Computed values

Q: What does HSEsol give for Li2BiSbO6 (P4/m)?
A: The calculated bandgap is 0.89 eV.

Q: What does PBEsol give for Bi2RuFeO6 (C2/m)?
A: The magnetic moment per atom is 0.48 Bohr magnetons per atom.

Task: estimate the SevenNet-l3i5 (machine-learned potential) result for Ba2CdB6O12 (R-3) (+4.5% shear, axes [1-100] and [0001]).
Answer: total energy per atom referenced to zero strain 0.815 meV atom⁻¹ and shear stress σ_s 0.457 GPa

Q: What does PBEsol give for NaWO3 (Pm-3m)?
A: The atomic volume is 11.6 A^3/atom.
In experiments on it, the volume is 11.50 Å³/atom (diffraction).

Task: estimate the PBEsol result for Ni8In3Bi (P-6m2) (external pressure of 6 GPa).
Answer: electronic DOS in a window of about ±0.4 eV centered on the Fermi energy 0.705 states/eV per atom

Q: What does PBEsol give for HfNbNi6 (P-6m2) (in the unit cell of HfZrNi6)?
A: The mean nearest-neighbour (NN) spacing is 2.530 Å and the Nb-site bond length averaged over the 12 nearest neighbours is 2.618 Å.

Task: estimate the SCAN result for Cr2OSCl2 (Pmm2) (in the unit cell of Cr2OSBr2).
Answer: largest on-site spin moment 3.025 μB

Q: What does PET-OMat-S (machine-learned potential) give for CoPtSi2 (P4/mmm) (remark: doubtful: it relaxed to a cell whose proportions differ from the given one's by over 8%)?
A: The lowest optical-branch frequency at the BZ center (negative for an imaginary mode) is 45.16 1/cm.

Task: estimate the HSE06@PBE result for an isolated sheet of stannous sulfate (SnSO4) (biaxial in-plane strain ε = +0.5%).
Answer: calculated minimum vertical band gap 5.586 eV

Q: What does TPSS give for indium vanadate (InVO4) (Cmmm) (remark: doubtful: it includes the strain energy of another functional's geometry)?
A: The E_form is -1.85 eV per atom.

Task: estimate the PBE result for MnFeCo3Pt3 (P4mm).
Answer: electronic DOS in a window of about ±0.2 eV centered on the Fermi energy 0.993 states/eV per atom, spin polarisation in the vicinity of the Fermi level -41.99 % and largest on-site spin moment 3.488 μB

Q: What does rigid-ion Morse (force field) give for SrCu2O2 (I41/amd) ((001)-plane biaxial strain: -0.8%) (remark: doubtful: it relaxed to a cell whose proportions differ from the given one's by over 8%)?
A: The atomic volume is 13.5 A^3/atom.

Q: What does PBE give for Au4PbBi (F-43m) ((001)-plane biaxial strain: +0.8%)?
A: The calculated density is 14.89 g/cc, the mean nearest-neighbour (NN) spacing is 3.020 Å, the shortest center-to-vertex distance in the Au coordination polyhedron is 2.863 Å, the longest Au bond length in the first coordination shell is 2.895 Å and the ε_zz (z normal to the (001) plane) is -1.314 %.

Task: estimate the PBEsol result for KNiPS4 (P42/mnm) ((001)-plane biaxial strain: +2%).
Answer: total energy per atom referenced to zero strain 3.529 meV atom⁻¹ and average in-plane stress (tensile positive) 1.148 GPa

Task: estimate the HSE06@PBE result for GeSi2O6 (C2).
Answer: calculated minimum vertical band gap 6.666 eV

Task: estimate the PBE+D3(BJ) result for α-mercury sulfide.
Answer: m_h* (harmonic average over directions) 1.008 m0

Q: What does PBEsol give for an isolated sheet of MoTe4Br (uniaxially strained in-plane by +1%, normal to a shortest lattice vector)?
A: The E_vac − E_CBM is 4.02 eV.

Task: estimate the PBEsol result for BaSrMo2O6 (P4/mmm) (-3.6% equibiaxial strain in (001), other strain components zero) (remark: doubtful).
Answer: total energy per atom referenced to zero strain 59.52 meV atom⁻¹

Q: What does PBE+U give for an isolated sheet of HgNiCl4?
A: The largest on-site spin moment is 1.684 μB.

Q: What does SevenNet-0 (machine-learned potential) give for ZrTi2O6 (C2)?
A: The E_form is -3.06 eV per atom.

Task: estimate the LDA+SOC result for B2 ruthenium aluminide (Pm-3m) (uniaxially strained by -1.2% along [001]).
Answer: electronic DOS in a window of about ±0.2 eV centered on the Fermi energy 0.788 states/eV per atom and avg. Fermi velocity v_F 5.484 10⁵ m/s

Q: What does PBEsol give for copper antimony disulfide (CuSbS2) (Amm2)?
A: The length of lattice vector a is 3.502 Å, the lattice parameter b is 3.542 Å, the c-axis length is 11.91 Å, the calculated density is 5.608 g/cc and the mean nearest-neighbour (NN) spacing is 2.457 Å.
In experiments on CuSbS2 (chalcostibite, Pnma), the density is 4.95 g/cm³ (natural mineral).

Task: estimate the LAK result for TaSbO5 (I4mm).
Answer: electron band mass 0.88 m0

Task: estimate the GW (G0W0 from PBE) result for aluminum antimonide (AlSb) (F-43m).
Answer: calculated bandgap 1.73 eV
Measurements on it find a band gap of 1.58 eV (sphalerite, 300 K, indirect).

Q: What does LDA give for an isolated sheet of bismuth sulfide (Bi2S3) (biaxial in-plane strain ε = -2%)?
A: The E_vac − E_CBM is 5.24 eV.

Task: estimate the PBE result for Au2In3Al (Cmmm).
Answer: calculated bandgap 0.00 eV

Task: estimate the PBEsol result for FeB-type hafnium monosilicide ((100)-plane biaxial strain: +1.2%).
Answer: atomic volume 17.0 A^3/atom
When unstrained HfSi (Pnma) is measured, the volume is 16.97 Å³/atom (diffraction).

Task: estimate the r²SCAN+rVV10 result for Zr2CN (P3m1) (remark: doubtful: it includes the strain energy of another functional's geometry).
Answer: energy per atom referenced to the P-3m1 atomic arrangement -18.97 meV atom⁻¹

Task: estimate the PBEsol+D3(BJ)-ATM result for ordered Ge0.5Si0.5C (P-6m2) (uniaxially strained by +1% along [0001]).
Answer: electron band mass 0.36 m0

Task: estimate the PBE result for scheelite-type HfSiO4 (I41/a).
Answer: atomic volume 9.9 A^3/atom
Experimentally, HfSiO4 (I41/amd) has a volume of 10.73 Å³/atom (diffraction).

Q: What does PBE give for an isolated sheet of ordered W0.5Mo0.5S2?
A: The calculated bandgap is 1.71 eV.

Q: What does PBE+D3 give for KCaCO3F (P-6m2) ((0001)-plane biaxial strain: -3.6%)?
A: The ⟨ε_∞⟩ is 2.484, the zero-frequency electronic refractive index (directional average) is 1.576 and the birefringence Δn (n_e − n_o) is -0.134.